First-principles data

- CuInGa4Se8 in P-42m, neutral Ga interstitial, periodic cell with 28 atoms: hybrid DFT (HSE06) theoretical widest DOS gap near the Fermi level E_F 1.373 eV, theoretical ε(lowest unoccupied) − ε(highest occupied) 0.000 eV
- hexagonal YGaO3 in P6_3cm, substitutional Sb on the Ga site, 1 in every 6 substituted: HSE12 theoretical widest DOS gap near the Fermi level E_F 3.557 eV, theoretical ε(lowest unoccupied) − ε(highest occupied) 3.557 eV
- In3AlP2As2 in C2, neutral P antisite on the In site (site 2 of 2), periodic cell with 32 atoms: hybrid DFT (HSE06) (remark: doubtful) theoretical widest DOS gap near the Fermi level E_F 0.209 eV, cell spin magnetic moment 0.000 μB
- Cd6Zn2SSe7 in P3m1: hybrid DFT (HSE06) theoretical widest DOS gap near the Fermi level E_F 1.606 eV, theoretical ε(lowest unoccupied) − ε(highest occupied) 1.606 eV
- Ba2FeTaO6 in Fm-3m: hybrid DFT (HSE06) (remark: not the ground state) theoretical widest DOS gap near the Fermi level E_F 2.883 eV, theoretical ε(lowest unoccupied) − ε(highest occupied) 2.883 eV, largest local magnetic moment (spin contribution) 4.221 μB
- LiNbO3-type ZnSnO3 in R3c, Sc substituting for Zn, 1 in 8: hybrid DFT (HSE06) theoretical widest DOS gap near the Fermi level E_F 2.835 eV, theoretical ε(lowest unoccupied) − ε(highest occupied) 0.000 eV; vs measured: undoped ZnSnO3 (R3c): band gap = 3.4 eV
- MgCdSeTe in R3m, Hg substituting for Cd, 1 in 16: CAM-B3LYP theoretical widest DOS gap near the Fermi level E_F 4.197 eV, theoretical ε(lowest unoccupied) − ε(highest occupied) 4.197 eV
- wolframite indium niobate, substitutional Lu on the Nb site, 12.5% Lu substitution: hybrid DFT (HSE06) theoretical widest DOS gap near the Fermi level E_F 2.811 eV, theoretical ε(lowest unoccupied) − ε(highest occupied) 1.811 eV, cell spin magnetic moment 2 μB, largest local magnetic moment (spin contribution) 0.818 μB
- UIrGa5 in P4/mmm, Al substituting for Ga (12-fold site), 1 in 20: CAM-B3LYP (remark: doubtful) theoretical widest DOS gap near the Fermi level E_F 1.331 eV, theoretical ε(lowest unoccupied) − ε(highest occupied) 1.331 eV
- H3OBr, neutral vacancy on the Br sublattice in a sheet, periodic cell with 35 atoms: HISS theoretical widest DOS gap near the Fermi level E_F 4.155 eV, theoretical ε(lowest unoccupied) − ε(highest occupied) 1.778 eV, cell spin magnetic moment 1 μB, largest local magnetic moment (spin contribution) 0.027 μB
- Ga2SSe2 in Cm, neutral vacancy on the S sublattice, periodic cell with 30 atoms: GW (G0W0@r2SCAN) (remark: doubtful) theoretical widest DOS gap near the Fermi level E_F 0.837 eV
- FrKCl2 in R-3m: AM05 theoretical widest DOS gap near the Fermi level E_F 4.588 eV, theoretical ε(lowest unoccupied) − ε(highest occupied) 4.588 eV
- InGa3Al2Sb6 in C2, neutral Ga antisite on the Al site (site 2 of 2), periodic cell with 36 atoms: evGW0@r2SCAN theoretical widest DOS gap near the Fermi level E_F 1.107 eV, theoretical ε(lowest unoccupied) − ε(highest occupied) 1.107 eV
- Cd5HgSSe5 in R3, neutral vacancy on the Se sublattice (site 3 of 3), periodic cell with 24 atoms: r2SCAN+D4 theoretical widest DOS gap near the Fermi level E_F 0.898 eV, theoretical ε(lowest unoccupied) − ε(highest occupied) 0.898 eV
- In4Al4P3As5 in Cm: hybrid DFT (HSE06) theoretical widest DOS gap near the Fermi level E_F 1.687 eV, theoretical ε(lowest unoccupied) − ε(highest occupied) 1.687 eV
- β-gallium(II) sulfide: hybrid DFT (HSE06) theoretical widest DOS gap near the Fermi level E_F 2.393 eV, theoretical ε(lowest unoccupied) − ε(highest occupied) 2.393 eV; vs measured: band gap = 2.5 eV
- Y3ScO6 in R-3, substitutional La on the Y site, 1 in every 12 substituted: DFT-PBEsol (remark: doubtful: the cell isn't fully relaxed) theoretical widest DOS gap near the Fermi level E_F 4.418 eV, theoretical ε(lowest unoccupied) − ε(highest occupied) 4.418 eV
- Mg2Cd3STe4 in Cm, Sb substituting for Mg, 1 in 6: hybrid DFT (HSE06) theoretical widest DOS gap near the Fermi level E_F 1.056 eV, theoretical ε(lowest unoccupied) − ε(highest occupied) 1.056 eV, cell spin magnetic moment 1 μB, largest local magnetic moment (spin contribution) 0.475 μB
- Ba2CdSb2 in Ibam, neutral Cd vacancy, 30-atom cell: hybrid DFT (HSE06) theoretical widest DOS gap near the Fermi level E_F 0.813 eV, theoretical ε(lowest unoccupied) − ε(highest occupied) 0.000 eV
- ScIn3S6 in R3, substitutional As on the S site (site 2 of 2), 1 in every 18 substituted: hybrid DFT (HSE06) theoretical widest DOS gap near the Fermi level E_F 0.957 eV, theoretical ε(lowest unoccupied) − ε(highest occupied) 0.957 eV, cell spin magnetic moment 1 μB, largest local magnetic moment (spin contribution) 0.341 μB
- Cs2Ni3S4 in Fmmm, neutral S interstitial, periodic cell with 36 atoms: RS-DDH theoretical widest DOS gap near the Fermi level E_F 2.502 eV, theoretical ε(lowest unoccupied) − ε(highest occupied) 2.502 eV
- chalcopyrite zinc silicon arsenide, substitutional Sb on the As site, 1 in every 16 substituted: r2SCAN+rVV10 theoretical widest DOS gap near the Fermi level E_F 1.279 eV, theoretical ε(lowest unoccupied) − ε(highest occupied) 1.279 eV; vs measured: undoped ZnSiAs2 (I-42d): band gap = 1.7 eV
- K3Cd3OCl8 in P1, two dopants in close proximity: DFT-PBEsol theoretical widest DOS gap near the Fermi level E_F 0.913 eV, theoretical ε(lowest unoccupied) − ε(highest occupied) 0.000 eV
- KNaRu2O6 in C2/c, Cs substituting for K, 1 in 4: r2SCAN+D3(BJ) (remark: not the ground state) theoretical widest DOS gap near the Fermi level E_F 0.876 eV, theoretical ε(lowest unoccupied) − ε(highest occupied) 0.876 eV
- HfVO4 in C2/m, substitutional Bi on the vanadium site, 1 in every 6 substituted: B3LYP theoretical widest DOS gap near the Fermi level E_F 2.598 eV, theoretical ε(lowest unoccupied) − ε(highest occupied) 2.598 eV, cell spin magnetic moment 4 μB, largest local magnetic moment (spin contribution) 0.792 μB
- Bi2SSeI2, Br substituting for I (site 2 of 2) in a sheet, 1 in 12: HISS theoretical widest DOS gap near the Fermi level E_F 2.436 eV, theoretical ε(lowest unoccupied) − ε(highest occupied) 2.436 eV
- beta-ZnP2 in P21/c, Ga substituting for Zn (site 1 of 2), 1 in 8: r2SCAN+D3(BJ)-ATM theoretical widest DOS gap near the Fermi level E_F 0.925 eV, theoretical ε(lowest unoccupied) − ε(highest occupied) 0.000 eV; vs measured: undoped ZnP2 (beta, monoclinic, P21/c): band gap = 1.6 eV (exciton optical spectroscopy)
- ordered Mg0.625Zn0.375O in F222, neutral vacancy on the Mg sublattice (site 1 of 3), periodic cell with 32 atoms: HISS (remark: doubtful: a hybrid seldom loses a moment, so this one has probably kept a false state from its start) theoretical widest DOS gap near the Fermi level E_F 4.088 eV, theoretical ε(lowest unoccupied) − ε(highest occupied) 0.000 eV, cell spin magnetic moment 0.000 μB, largest local magnetic moment (spin contribution) 0.344 μB
- rhombohedral Ba2BiTaO6, substitutional Cr on the Bi site, 1 in every 4 substituted: r2SCAN+rVV10 theoretical widest DOS gap near the Fermi level E_F 1.323 eV, theoretical ε(lowest unoccupied) − ε(highest occupied) 1.323 eV; vs measured: Ba2BiTaO6 (R-3): band gap = 3.2 eV (film, 40 nm, optical absorption)
- epsilon-indium monoselenide, substitutional Ti on the In site (site 2 of 2), 1 in every 16 substituted: HSE06+D3(BJ) (remark: doubtful) theoretical widest DOS gap near the Fermi level E_F 0.809 eV, theoretical ε(lowest unoccupied) − ε(highest occupied) 0.809 eV; vs measured: undoped InSe (P-6m2): band gap = 1.31 eV (4 K, near-band-edge photoluminescence peak)
- CsPb2F5 in I4/mmm: DD-r2SCANH theoretical widest DOS gap near the Fermi level E_F 6.478 eV, theoretical ε(lowest unoccupied) − ε(highest occupied) 6.478 eV
- Cd4AsSe2I in I-42m, neutral vacancy on the I sublattice, periodic cell with 32 atoms: DFT (r2SCAN) theoretical widest DOS gap near the Fermi level E_F 0.619 eV, theoretical ε(lowest unoccupied) − ε(highest occupied) 0.000 eV